DFT results

| compound | space group | case | theory | remark | result | experiment |
|---|---|---|---|---|---|---|
| triclinic C₂₀H₈Br₂Mn₂O₈S₂ | P1̄, triclinic | - | r2SCAN meta-GGA | doubtful | harmonic average of the effective mass of holes over crystal directions 4.130 m0 | - |
| monoclinic C₅H₈N₄O₄ | Cc, monoclinic | external pressure of 2 GPa | DSH | - | calculated lowest direct band-gap energy E_dir 7.095 eV | - |
| triclinic Li₄AlGa₃O₈ | P1, triclinic | - | r2SCAN meta-GGA | - | formation energy -2.44 eV atom⁻¹ | - |
| rhombohedral C₄F₆ | R3̄m, rhombohedral | (0001) in-plane biaxial strain of +1% | SevenNet-l3i5+D3(BJ) (machine-learned potential) | without LO-TO splitting | highest optical phonon frequency at Γ 2070 1/cm | - |
| CaAg2GeS3Se | P21 | - | DFT (PBEsol) | - | average volume per atom 22.9 Å3/atom | - |
| C5H5N3O | P-1 | at 6 GPa | HSE06+D3(BJ) | - | average volume per atom 7.6 Å3/atom | C5H5N3O (P-1) at ambient pressure: volume 9.62 Å³/atom (122 K, diffraction) |
| hexagonal Zr₄AgC₂Bi | P6̄m2, hexagonal | - | HSE06 hybrid DFT | doubtful: it includes the strain energy of another functional's geometry | formation energy -0.66 eV atom⁻¹ | - |
| Mn5B2Si | I4/mcm | - | DFT (PBEsol) | - | total magnetic moment per atom 0.81 μ_B/atom | saturation moment per atom 0.7664 μB (polycrystal, 5 K, SQUID magnetometry) |
| tetragonal Mg₂SnSiN₄ | I4̄2m, tetragonal | +0.5% axial strain in the [001] direction | HSE06 hybrid DFT | - | average volume per atom 12.0 Å3/atom | - |
| triclinic C₄H₁₀O | P1, triclinic | external pressure of 1.5 GPa | HSE06+D3(BJ) | doubtful: the cell isn't fully relaxed; without LO-TO splitting | highest optical phonon frequency at Γ 3488 1/cm | - |
| SrLaPt2P2 | P-3m1 | - | PET-OMat-S (machine-learned potential) | - | bulk modulus B 92 GPa | - |
| tetragonal SrPt₂SnGe | P4/nmm, tetragonal | - | PET-OMAD-S (machine-learned potential) | - | formation energy -0.80 eV atom⁻¹ | - |
| MgBeSi2P4 | I-4 | - | DFT (PBEsol) | - | calculated band-gap energy 1.15 eV | - |
| tetragonal Zr₂Si | P4/nmm, tetragonal | - | RPA@r²SCAN | - | formation energy -0.67 eV atom⁻¹ | Zr2Si (I4/mcm): formation enthalpy -210 kJ/mol (298 K) |
| tetragonal VCo₄Al₃ | P4/mmm, tetragonal | - | DFT (PBEsol) | - | formation energy -0.50 eV atom⁻¹ | - |
| tetragonal ScMnC₂ | P4/nmm, tetragonal | - | HSE06 hybrid DFT | doubtful | bulk modulus B 111 GPa | - |
| orthorhombic Cs₄Mg₂SnSi | Amm2, orthorhombic | - | LAK | - | average volume per atom 45.8 Å3/atom | - |
| orthorhombic PtCuAl | Imma, orthorhombic | keeping the RuCuAl lattice | DFT (PBEsol) | - | mean nearest-neighbor separation 2.469 Å; mean bond length between the Pt site and its 16 nearest neighbours 2.823 Å | - |
| rhombohedral NiCd₆ | R3̄m, rhombohedral | - | PET-OMat-S (machine-learned potential) | without LO-TO splitting | highest optical phonon frequency at Γ 133 1/cm | - |
| orthorhombic CaGa₂Se₂Te₂ | Cccm, orthorhombic | - | PET-OMAD-S (machine-learned potential) | - | lowest ω_opt(Γ) (< 0 if imaginary) 37.60 1/cm | - |
| cubic Rb₂MnI₆ | Fm3̄m, cubic | - | optB86b-vdW | - | calculated band-gap energy 0.00 eV | - |
| Ta2FeSi2 | P4/mbm | at 2 GPa | mBEEF | - | average volume per atom 13.6 Å3/atom | - |
| cubic PuAl₃ | - | - | HSE03 | - | calculated band-gap energy 0.00 eV | - |
| tetragonal CuGa₂PS₂ | I4̄m2, tetragonal | - | TM | - | CBM effective mass 0.16 m0 | - |
| monoclinic Sr₂Zr₃O₈ | C2/m, monoclinic | - | DFT (PBEsol) | - | harmonic average of the effective mass of holes over crystal directions 2.192 m0 | - |
| 1T-PdSe₂ | P3̄m1, trigonal | shear strain of +2.4% between the [0001] and [11̄00] directions | PET-OMAD-S (machine-learned potential) | doubtful: it relaxed to a cell whose proportions differ from the given one's by over 8% | strain energy 0.568 meV atom⁻¹; shearing stress (τ) 0.425 GPa | - |
| cubic CaSiO₃ perovskite | Pm3̄m, cubic | - | HSE06 hybrid DFT | - | CBM effective mass 0.37 m0 | - |
| hexagonal TaC | P6₃/mmc, hexagonal | - | PET-OMAD-S (machine-learned potential) | - | formation energy -0.47 eV atom⁻¹ | TaC (Fm-3m): formation enthalpy -144.63 kJ/mol, or -0.74948 eV/atom (298 K) |
| triclinic Cd₂HgZnS₄ | P1, triclinic | - | SevenNet-0 (machine-learned potential) | - | shear modulus (VRH average) 16.80 GPa; Hill Young's modulus EH 45.65 GPa; maximum zone-centre phonon frequency ω_max of the modelled cell 281.9 1/cm; energy relative to the Pm ordering with 62% unlike pairs -0.456 meV atom⁻¹; isotropic Poisson ratio (VRH) 0.358; longitudinal sound velocity vl (polycrystalline) 3.841 km s⁻¹ | - |
| La4Al3 | R-3 | - | DFT (PBEsol) | - | bulk modulus B 50 GPa | - |
| W2Sn3S3Se7 | P3m1 | - | r²SCAN+rVV10 | - | density 6.567 g/cm^3; mean nearest-neighbor separation 2.598 Å; lattice parameter a 3.622 Å; length of lattice vector c 30.55 Å; mean bond length between the W site and its 6 nearest neighbours 2.537 Å | - |
| IrB2 | Pmmn | at 15 GPa | DFT (PBEsol) | - | average volume per atom 9.0 Å3/atom | - |